Computed values

Q: What does DFT (PBEsol) give for sodium magnesium cobalt fluoride (Na2MgCoF6) (R3, no. 146)?
A: The formation energy is -2.64 eV per atom.

Q: What does DFT (PBEsol) give for lutetium iridium oxide (Lu6IrO12) (R-3, no. 148)?
A: The formation energy is -3.02 eV per atom.

Task: estimate the DFT (PBEsol) result for Zr9Mo4O3 (P63/mmc).
Answer: formation energy -1.15 eV per atom

Q: What does DFT (r2SCAN) give for Cu2HgSiS4 (Pmn21)?
A: The formation energy is -0.50 eV per atom.

Task: estimate the DFT (LDA) result for Cd5Pb3S2Se2Te4 (Fmmm, no. 69) (remark: doubtful: it includes the strain energy of another functional's geometry).
Answer: formation energy -0.29 eV per atom

Task: estimate the HSE06+D3(BJ) result for Ga5Al3TeSe7 (P3m1).
Answer: formation energy -0.66 eV per atom

Q: What does rMS-RPBEl give for a 2D sheet of gold cobalt fluoride (AuCoF6) (P-1, no. 2) (layer number N = 1) (remark: doubtful: it includes the strain energy of another functional's geometry)?
A: The formation energy is -1.25 eV per atom.

Task: estimate the DFT (r2SCAN) result for the Pd-Ag-Ga compound Pd8AgGa2 (C2/m, no. 12).
Answer: formation energy -0.37 eV per atom

Task: estimate the DFT (r2SCAN) result for platinum silicide (PtSi) (I4/mcm, no. 140).
Answer: formation energy -0.60 eV per atom
Experiment gives PtSi (Pnma) a formation enthalpy of -120 kJ/mol, or -0.62 eV/atom (298.15 K).

Q: What does PET-MAD-S 1.6 (machine-learned potential) give for CGeSi3 (Imm2, no. 44)?
A: The formation energy is 0.17 eV per atom.

Task: estimate the PET-OMat-S (machine-learned potential) result for RbScTe2 (R-3m).
Answer: formation energy -1.24 eV per atom

Q: What does DFT (r2SCAN) give for Co10MoWSi8 (I4/mmm) (remark: doubtful)?
A: The formation energy is -0.31 eV per atom.

Task: estimate the hybrid DFT (HSE06) result for ordered Hf0.5Ti3.5Mo3 (Pm, no. 6) (remark: doubtful: it includes the strain energy of another functional's geometry).
Answer: formation energy 0.02 eV per atom

Q: What does hybrid DFT (HSE06) give for FeCu3Sb4Te4 (Pm, no. 6) (remark: not the ground state)?
A: The formation energy is -0.11 eV per atom.

Q: What does DFT (PBEsol) give for MoSeTe (P63mc, no. 186) (remark: doubtful: it includes the strain energy of another functional's geometry)?
A: The formation energy is -0.46 eV per atom.

Task: estimate the DFT (PBEsol) result for the Cu-Ni-In-Sn compound Cu8Ni4In3Sn (I4mm, no. 107).
Answer: formation energy -0.04 eV per atom